KZnB3O6 (P-1): theory against experiment

Volume
- calculated, r2SCAN meta-GGA: 12.28 Å³/atom
- lab: 12.24 Å³/atom (93 K, diffraction)